Calculated properties

When ZrHf3O8 (space group #25) ((010) plane strained biaxially by +3%, remaining dimensions unchanged) is calculated with r2SCAN+rVV10 (remark: doubtful), the hole mass (harmonic mean over directions) is 1.359 m_e.
We ran GFN1-xTB (tight binding) on B2NP (space group #160) and found that its elastic constant C13 is 93.99 GPa, its elastic constant C33 is 579.8 GPa, its elastic constant C44 is 161.2 GPa, its Poisson's ratio (Hill average) is 0.184, its Vickers hardness (empirical estimate) is 25.79 GPa and its longitudinal speed of sound in a polycrystal is 11.97 km/s.
When PbGeZrTiO6 (space group #25) (keeping the SnPbZrTiO6 lattice) is calculated with DFT-PBE, the mean electron mass is 0.42 m_e.
We ran HSE06@PBE on ZnSnO2 (space group P4mm) and found that its theoretical band gap is 2.23 eV.
When Ruddlesden-Popper ZrSr2O4 (+1% [110] uniaxial strain) is calculated with HSE06@PBE, the theoretical smallest direct gap is 5.288 eV.
When rock-salt SnSe (space group Fm-3m) (+2% biaxial strain in the (001) plane, other dimensions held) is calculated with DFT (r2SCAN), the energy relative to the unstrained cell is 9.223 meV/atom and the mean in-plane stress, positive in tension is 2.648 GPa.
When Al3BP2As2 (space group Pmm2) is calculated with DFT (LDA), the mean electron mass is 0.36 m_e.
When Bi2La (space group #64) (+2% biaxial strain parallel to (010)) is calculated with DFT-PBEsol, the lattice constant a is 6.684 Å, the lattice constant b is 6.394 Å, the lattice constant c is 18.41 Å, the density is 9.400 g/cm³, the mean distance to the nearest neighbour is 3.177 Å and the shortest distance from La to its first shell of neighbours is 3.254 Å.
When GaInTe2 (space group #12) is calculated with vdW-DF-cx (remark: doubtful: it includes the strain energy of another functional's geometry), the energy of formation is -0.25 eV/atom.
We ran DFT-PBEsol on Mg2Zn3S4Se (space group R3m) (+3% biaxial strain in the (0001) plane) and found that its volume is 21.9 Å³/atom.
When lutetium oxychloride (space group #129) is calculated with r2SCAN+rVV10, the volume is 15.9 Å³/atom.
We ran DFT-PBEsol on Ni4SiGe3 (space group #6) (-0.8% biaxial strain parallel to (100)) and found that its density of states within about 0.2 eV of the Fermi level is 0.262 states/eV per atom, its energy relative to the unstrained cell is 1.388 meV/atom and its mean in-plane stress, positive in tension is -1.933 GPa.
When Li2CdSnS4 (space group Pmn21) is calculated with DFT (r2SCAN) (remark: without LO-TO splitting), the top optical phonon is 396 cm-1.
When Pt3Co3Fe2 (space group #115) (-1.6% biaxial strain parallel to (001)) is calculated with DFT-PBE, the theoretical band gap is 0.00 eV.
We ran SCAN on AgHg2F3 (space group #164) (remark: doubtful: it includes the strain energy of another functional's geometry) and found that its energy of formation is -1.01 eV/atom.
We ran DFT-PBE on K4P3I3 (space group #8) and found that its density is 2.159 g/cm³, its mean distance to the nearest neighbour is 2.964 Å, its lattice constant a is 11.94 Å, its lattice constant b is 8.579 Å, its lattice constant c is 9.931 Å and its β of the conventional cell is 107.7 °.
When Sn2C5Si (space group R3m) is calculated with PW91, the density of states within about 0.2 eV of the Fermi level is 0.072 states/eV per atom.
We ran DFT-PBE on WHfN2 (space group #187) (-1.2% biaxial strain parallel to (0001)) and found that its strain normal to the (0001) plane is 1.034 %.
We ran PBE+D3 on Li2GeO3 (space group Cmc21) (-1.6% biaxial strain in the (001) plane) and found that its theoretical band gap is 3.81 eV. Experiment gives unstrained Li2GeO3 (Cmc21) an optical gap of 6.0 eV.
We ran PBE+D3(BJ) on ZrSnS3Se (space group P3m1) and found that its theoretical smallest direct gap is 1.276 eV.
We ran DFT-PBEsol on NiTiGeSi (space group #6) ((001) plane strained biaxially by +1.6%, remaining dimensions unchanged) and found that its density of states within about 0.2 eV of the Fermi level is 0.632 states/eV per atom, its energy relative to the unstrained cell is 6.568 meV/atom and its mean in-plane stress, positive in tension is 4.617 GPa.
When Hf2LaNaO6 (space group #38) is calculated with DFT-PBEsol, the density is 7.569 g/cm³, the mean distance to the nearest neighbour is 2.130 Å, the lattice constant a is 8.206 Å, the lattice constant b is 5.709 Å, the lattice constant c is 5.759 Å and the mean distance from the Hf site to its 6 nearest neighbours is 2.050 Å.
When SnAu2Ni (space group #216) is calculated with LDA (VWN), the theoretical band gap is 0.00 eV.
We ran DFT-PBEsol on Al2PAs (space group #31) (-0.8% biaxial strain parallel to (001)) and found that its volume is 21.4 Å³/atom.